DFT results

According to GGA-PBEsol, TiNbSi4 [F222] (+0.5% biaxial strain in the (100) plane) has a calculated band gap of 0.0 eV.

According to DFT-LDA, GaTe [P6₃/mmc, hexagonal] (same cell size and shape as GaSe) (remark: without LO-TO splitting) has a highest zone-center phonon frequency of 339 cm-1. Experimentally, unstrained GaTe (monoclinic layered, C2/m) has a highest zone-centre phonon of 280 cm⁻¹ (300 K, Raman spectroscopy).

At the PET-OMat-S (machine-learned potential) level, KLaZr2Se6 [P4/mmm] (remark: without LO-TO splitting) shows a highest zone-center phonon frequency of 254 cm-1.

At the GGA-PBEsol level, ordered Si₀.₅Ge₀.₅O₂ [P2₁, monoclinic] (remark: doubtful) shows a hole mass (harmonic mean over directions) of 3.413 m_e.

At the GGA-PBE level, AgInPCl [P3m1] (+4.5% biaxial strain in the (10-10) plane) shows a volume of 29 Å³/atom.

At the GGA-PBE level, CaNi₅ [P6/mmm, hexagonal] shows a density of 6.662 g/cm³, a mean distance to the nearest neighbour of 2.501 Å, a lattice constant a of 4.937 Å, a lattice constant c of 3.938 Å and a mean distance from the Ni site to its first shell of neighbours of 2.443 Å. As measured, CaNi5 (P6/mmm) has a density of 6.61 g/cm³ (CaCu5 type, calculated from lattice parameters) and a = 4.95, c = 3.936 Å (CaCu5 type).

At the GW (G0W0@PBEsol) level, rhombohedral BaTiO₃ [R3m, rhombohedral] (+2% strain applied along the [0001] axis) shows a calculated band gap of 4.5 eV. As measured, unstrained BaTiO3 (tetragonal, P4mm) has a band gap of 3.2 eV (approximate).

At the GGA-PBE level, V₄GaS₈ [F4̄3m, cubic] shows a net magnetic moment of 0.4 μB/atom. When it is measured, the saturation moment per atom is 0.062 μB.